Computed values

| Crystal | Symmetry | System | experiment | Theory | Remark | Result |
|---|---|---|---|---|---|---|
| hexagonal MoZrN2 | P-6m2 | - | - | r²SCAN | - | ΔEf -1.07 eV atom⁻¹ |
| hcp Ag | P63/mmc | - | a = 2.93, c = 4.79 Å (diffraction); Ag (cubic close-packed, Fm-3m): density = 10.5 g/cm³ | PBE | - | crystal density 10.04 g cm⁻³; mean nearest-neighbour (NN) spacing 2.918 Å; cell parameter a 2.918 Å; c lattice constant 4.839 Å; mean Ag–neighbor distance (12 nearest neighbors) 2.933 Å |
| orthorhombic GaSc2N3 | Immm | - | - | PBE | - | calculated energy band gap 0.89 eV |
| Al2Ga2P3As | Pm | 2 + 2 superlattice | - | AM05 | doubtful: it includes the strain energy of another functional's geometry | ΔEf -0.44 eV atom⁻¹ |
| GeSc2Se2Te2 | - | nanosheet, bilayer, 0° twist, Se atop Ge | - | rev-vdW-DF2 | doubtful | WF 5.41 eV |
| orthorhombic ZnCdSeS | Pmm2 | superlattice with 1/1 periodicity | - | r²SCAN | - | directional harmonic mean hole mass ⟨1/mh*⟩⁻¹ 0.314 m0 |
| rhombohedral AlGaScInO6 | R3 | superlattice with 1/1 periodicity | - | PBEsol | - | electron effective mass m* 0.32 m0 |
| monoclinic Si4C2SnGe | Pm | superlattice with 1/1 periodicity | - | PBE | - | crystal density 3.996 g cm⁻³; mean nearest-neighbour (NN) spacing 2.059 Å; cell parameter a 5.139 Å; unit cell dimension b 3.637 Å; c lattice constant 7.286 Å; conventional unit-cell parameter β 90.36 degrees |
| C15 Fe2Zr | - | - | - | PBEsol | - | calculated energy band gap 0.00 eV |
| trigonal Cd4TeSSe2 | P3m1 | superlattice with 2/2 periodicity | - | MACE-MPA-0 (machine-learned potential) | - | ΔEf -0.58 eV atom⁻¹ |
| Pt2SeTe | - | nanosheet, 2L, θ = 180°, Se atop Te | - | PBE+D3(BJ) | - | DOS within ~0.2 eV of EF 0.452 states/eV per atom; interlayer binding energy of the bilayer 0.686 J/m2 |
| Al2Ga2N2PAs | P1 | 2 + 2 superlattice | - | MACE-MPA-0 (machine-learned potential) | - | V/N 16.0 Å3/atom |